formula  space group  case  observed  method  remark  calculated band gap [eV]
cubic K3TeF  Pm-3m, no. 221  +1.2% equibiaxial strain in (001)  -  HSE06@PBE  -  3.25
monoclinic SnGe4Te5  Cm, no. 8  +2.4% equibiaxial strain in (001)  -  HSE06@PBE  doubtful: the step to a band edge, which was taken from another method's bands, may not hold here  0.84
monoclinic SnTi2Pb3O9  Pm, no. 6  -  -  LDA+U  -  1.96
orthorhombic NiPtGeSi  Pmn21, no. 31  +0.75% equibiaxial strain in (100)  -  PBEsol  -  0.00
tetragonal PbSnSi2Ge4  I-4, no. 82  +1% equibiaxial strain in (001)  -  PBEsol  -  0.00
Ba2HfPbO6  P4/mmm  +2.4% uniaxial strain along [001]  -  RPBE  -  0.30
trigonal Co3Pt2Ge2Si3  P3m1, no. 156  -  -  PBEsol  -  0.00
sulvanite-type TaCu3S4  -  -  optical gap 2.7 eV (at an unstated temperature, by optical absorption)  r2SCAN+rVV10  -  2.06